{"formula": "γ-TiCu", "sg": "No. 129", "xc": "PBE", "ΔE_f [eV/atom]": -0.14, "experiment": "formation enthalpy -22.25 kJ/mol (calorimetry)"}
{"formula": "Zr4WC5", "sg": "R-3m", "xc": "MACE-MPA-0 (machine-learned potential)", "mean atomic volume [Å³/atom]": 12.6}
{"formula": "Cd₅S₂SeTe₂", "sg": "No. 160", "xc": "PET-MAD-S 1.6 (machine-learned potential)", "Hill-averaged shear modulus G_H [GPa]": 15.40, "Young's modulus (Voigt–Reuss–Hill average) [GPa]": 41.62, "elastic tensor component C11 [GPa]": 70.23, "elastic tensor component C12 [GPa]": 34.98, "elastic tensor component C13 [GPa]": 32.55, "elastic tensor component C33 [GPa]": 79.75}
{"formula": "PbBaZr2O6", "sg": "P4/mmm", "case": "-2% uniaxial strain along [100]", "xc": "PBE", "strain-induced change in total energy [meV per atom]": 4.925, "stress along the uniaxial loading direction (positive for tension) [GPa]": -5.470}
{"formula": "GaIn2BN4", "sg": "Pm", "xc": "r²SCAN", "effective mass of electrons [m0]": 0.17}
{"formula": "BaCaV₂O₆", "sg": "No. 123", "case": "spins alternating (001) planes", "xc": "PBE", "mean atomic volume [Å³/atom]": 11.7}
{"formula": "Mg3ScGaO6", "sg": "R3m", "case": "+1.5% shear strain between [1-100] and [0001]", "xc": "PET-OMat-S (machine-learned potential)", "strain-induced change in total energy [meV per atom]": 0.520, "shear stress τ [GPa]": 0.910}
{"formula": "SrCd3F8", "sg": "Pm-3m", "case": "at 8 GPa", "xc": "PW91", "theoretical min. direct gap [eV]": 3.770}
{"formula": "smithsonite (ZnCO₃)", "case": "+0.8% biaxial strain in the (0001) plane", "xc": "PBE0@PBE", "theoretical bandgap [eV]": 6.67}
{"formula": "MnFe₃Sb₈O₁₆", "sg": "No. 21", "xc": "r²SCAN", "largest local spin magnetic moment μ_spin [μ_B]": 4.520}
{"formula": "TiTaN₂O", "sg": "No. 69", "xc": "LDA", "net magnetic moment μ [μ_B/atom]": 0.00}
{"formula": "cubic spinel Ge₃N₄", "xc": "PBE", "ΔE_f [eV/atom]": 0.07, "experiment": "Ge3N4 (phase not stated): formation enthalpy -61.9 kJ/mol (298 K)"}
{"formula": "HfGe₅N₈", "sg": "No. 82", "xc": "TASK", "harmonic average of the effective mass of holes over crystal directions [m0]": 1.205}
{"formula": "Tl4Ga4SSe7", "sg": "Pm", "case": "+2% biaxial strain in the (001) plane", "xc": "r²SCAN+rVV10", "mean atomic volume [Å³/atom]": 27.7}
{"formula": "In2Te5", "sg": "I4/m", "xc": "PBEsol", "theoretical density [g/cm³]": 6.201, "average nearest-neighbor distance ⟨d_NN⟩ [Å]": 2.856, "lattice parameter a [Å]": 7.984, "cell length c [Å]": 7.290, "average of the 4 shortest interatomic distances from the In site [Å]": 2.829}
{"formula": "MgSiO₃", "sg": "No. 12", "case": "+2.25% uniaxial strain along [010]", "xc": "rigid-ion Morse (force field)", "strain-induced change in total energy [meV per atom]": 4.475, "stress along the uniaxial loading direction (positive for tension) [GPa]": 6.188}
{"formula": "SnPbHf2O6", "sg": "Amm2", "case": "+2% biaxial strain in the (010) plane", "xc": "GLLB-SC", "effective mass of electrons [m0]": 0.40}
{"formula": "V₄GaTe₈", "sg": "No. 216", "xc": "LDA", "electronic density of states near the Fermi level (within about 0.4 eV) [states/eV per atom]": 0.750, "spin polarization near E_F [%]": 19.69, "largest local spin magnetic moment μ_spin [μ_B]": 1.469}
{"formula": "NaCoTiO₄", "sg": "No. 62", "xc": "PBE+U", "lattice parameter a [Å]": 8.928, "b-axis lattice constant [Å]": 2.912, "cell length c [Å]": 11.34}
{"formula": "VPtSe₄", "sg": "No. 164", "xc": "PBE+D3(BJ)", "net magnetic moment μ [μ_B/atom]": 0.20}
{"formula": "CuZnCl4", "sg": "P-4m2", "case": "-1.5% biaxial strain in the (001) plane", "xc": "PBE+D3(BJ)", "net magnetic moment μ [μ_B/atom]": 0.14}
{"formula": "Mo₃Ge₂Si₄", "sg": "No. 42", "xc": "MACE-MPA-0 (machine-learned potential)", "bulk modulus B_0 [GPa]": 213}
{"formula": "In₃GaSe₄", "sg": "No. 156", "xc": "PBEsol+D3(BJ)", "remark": "doubtful: the gap is so narrow that the bands may be inverted", "harmonic average of the effective mass of holes over crystal directions [m0]": 0.090}
{"formula": "BaVO₂S", "sg": "No. 25", "case": "spins alternating (010) planes", "xc": "PBEsol", "theoretical density [g/cm³]": 5.044, "average nearest-neighbor distance ⟨d_NN⟩ [Å]": 2.135}
{"formula": "B₄NP₂As", "sg": "No. 38", "case": "at 4 GPa", "xc": "PET-OMat-S (machine-learned potential)", "mean atomic volume [Å³/atom]": 10.6}
{"formula": "In₂Ga₆TeSe₇", "sg": "No. 156", "case": "+3.6% shear strain between [1-100] and [0001]", "xc": "LDA", "harmonic average of the effective mass of holes over crystal directions [m0]": 0.126, "strain-induced change in total energy [meV per atom]": 0.821, "shear stress τ [GPa]": 0.254}
{"formula": "HfZrAs₂Br₂", "case": "isolated sheet", "xc": "MS2", "work function φ [eV]": 5.02}
{"formula": "NdFeNi₄", "sg": "No. 187", "case": "at 12 GPa", "xc": "PBEsol", "lattice parameter a [Å]": 4.743, "cell length c [Å]": 3.850, "theoretical density [g/cm³]": 9.627, "average nearest-neighbor distance ⟨d_NN⟩ [Å]": 2.425, "min. Ni–1NN distance [Å]": 2.362, "longest Ni bond length in the first coordination shell [Å]": 2.373}
{"formula": "NbSeTe", "sg": "No. 186", "xc": "PBE", "electronic density of states near the Fermi level (within about 0.2 eV) [states/eV per atom]": 0.984}
{"formula": "Ta4GeC3", "sg": "P-43m", "xc": "r²SCAN", "isotropic Poisson ratio (VRH)": 0.431, "longitudinal wave velocity of the polycrystalline aggregate [km s⁻¹]": 4.498, "S-wave velocity of the polycrystalline material [km s⁻¹]": 1.564, "Debye temperature from elastic constants [K]": 209.5}
{"formula": "NiAs-type TiS", "xc": "PBE", "electronic density of states near the Fermi level (within about 0.2 eV) [states/eV per atom]": 0.614, "average v_F [10⁵ m/s]": 2.682}
{"formula": "CuInSe₂", "sg": "No. 156", "case": "-1% biaxial strain in the (0001) plane", "xc": "PBEsol", "strain perpendicular to the (0001) plane [%]": 0.676}